| formula | symmetry | case | theory | remark | computed smallest direct gap [eV] | observed |
|---|---|---|---|---|---|---|
| Ca3SbPO8 | R3m, No. 160 | - | hybrid DFT (HSE06) | - | 5.098 | - |
| Hf2S3O | P21, No. 4 | biaxial ε_∥ = -2.4%, (100) plane | HSE06@PBE | - | 2.562 | - |
| GeSi2O6 | C222, No. 21 | - | DFT (r2SCAN) | - | 5.476 | - |
| ordered Ga0.6Al0.4As | R3m, No. 160 | - | DFT (PBE) | - | 0.589 | Ga0.6Al0.4As (alloy, F-43m): band gap = 1.92 eV (film, 296 K, band-edge photoluminescence peak energy, composition by AES) |
| ordered AlP0.5Sb0.5 | R3m, No. 160 | at 2 GPa | hybrid DFT (HSE06) | - | 1.192 | - |
| BaSrTi2O6 | P4/mmm | - | GLLB-SC | - | 3.921 | BaSrTi2O6 (alloy, Pm-3m): smallest direct gap = 3.96 eV (film, optical transmittance) |
| SnGe3Se3Te | Pm | -1.5% biaxial strain in the (001) plane | hybrid DFT (HSE06) | - | 0.945 | - |
| SiSn | P-6m2 | - | GLLB-SC | - | 0.457 | - |
| anatase-type tin dioxide | - | biaxial ε_∥ = -4.5%, (100) plane | GW (G₀W₀@PBE) | - | 4.321 | unstrained SnO2 (P42/mnm): band gap = 3.47 eV (298 K) |
| In2Al5AsSb4P2 | Cm, No. 8 | -0.5% uniaxial deformation along [100] | DFT (PBEsol) | - | 0.578 | - |
| Tl2In2IClBr2 | P4mm, No. 99 | -2.4% uniaxial deformation along [110] | HSE06@PBE | - | 2.012 | - |
| zinc-blende copper(I) chloride | F-43m, No. 216 | -1% uniaxial deformation along [001] | GLLB-SC | - | 2.578 | unstrained CuCl (F-43m): band gap = 3.4 eV |
| RuIn3 | P42/mnm | -1.5% uniaxial strain along [110] | DFT (PBE) | - | 0.504 | - |
| Zr2GeSiO8 | I-4, No. 82 | +2.4% uniaxial deformation along [110] | HSE06@PBE | - | 6.031 | - |
| K2Zn6O7 | P42/mnm, No. 136 | biaxial ε_∥ = -1.6%, (001) plane | HSE06@PBE | - | 2.630 | - |
| In2GaP3 | P3m1, No. 156 | - | hybrid DFT (HSE06) | - | 1.248 | - |
| SnSi7 | Pm | +1% biaxial strain in the (001) plane | optB86b-vdW | doubtful: the gap is so narrow that the bands may be crossed or inverted | 0.128 | - |
| GaBP2 | R3m, No. 160 | (0001)-plane biaxial strain: +1.6%, cell clamped out of plane | r2SCAN+D3(BJ) | - | 1.297 | - |
| tetragonal CsAuI3 | I4/mmm, No. 139 | biaxial ε_∥ = +2.4%, (100) plane | HSE06@PBE | - | 1.266 | unstrained CsAuI3 (distorted perovskite, I4/mmm): optical gap = 1.31 eV (optical reflectivity) |
| ordered InSe0.75S0.25 | P3m1, No. 156 | - | hybrid DFT (HSE06) | - | 1.257 | - |
| Ba2SbTaS6 | R-3 | - | DFT (PBE) | - | 0.691 | - |
| Hf2ZrGeO8 | Cmmm, No. 65 | - | DFT (PBEsol) | - | 2.421 | - |
| ordered Ge0.875Si0.125 | P3m1, No. 156 | biaxial ε_∥ = +1%, (0001) plane | hybrid DFT (HSE06) | - | 0.456 | - |
| Lu2O3 | P-3m1 | - | DFT-LDA | - | 4.003 | Lu2O3 (cubic, Ia-3): band gap = 5.8 eV |